Formula & Symmetry & System & Functional & Remark & Atomic volume [Å³/atom] & experiment \\
\hline
orthorhombic Y$_{2}$FeNiGe$_{4}$ & #38 & - & HISS & - & 17.5 & - \\
In5AlP6 & C2/m & - & r2SCAN & doubtful: this method may have relaxed the cell to another structure than the given one & 20.6 & - \\
trigonal NbV$_{5}$C$_{3}$ & #157 & - & HSE06 & - & 11.1 & - \\
tetragonal Ru$_{4}$IrPdGe$_{2}$ & #115 & - & SevenNet-l3i5 (machine-learned potential) & - & 14.5 & - \\
hexagonal Au$_{5}$Zn & #189 & - & r2SCAN & - & 17.0 & - \\
monoclinic Mo$_{3}$S$_{4}$Se$_{2}$ & #8 & 2 GPa & PET-MAD-S 1.6+D3(BJ) (machine-learned potential) & - & 17.9 & - \\
ZrO2 & Pca21 & - & r2SCAN & - & 11.4 & volume 11.28 Å³/atom (diffraction) \\
cubic Ti$_{3}$Cu & #221 & biaxially strained by -1% in the (110) plane & SevenNet-0 (machine-learned potential) & - & 15.6 & unstrained Ti3Cu (P4/mmm): volume 15.53 Å³/atom (diffraction) \\
tetragonal magnesium dicarbide & #136 & biaxially strained by +1.5% in the (110) plane & HSE06 & - & 13.0 & - \\
orthorhombic Ti$_{4}$CoCu$_{3}$ & #25 & - & PBEsol & - & 13.7 & - \\
PbMnZnF6 & P312 & - & PBEsol & - & 14.8 & - \\
monoclinic C$_{6}$H$_{6}$ClNO & #4 & - & HSE06+D3(BJ) & - & 10.4 & - \\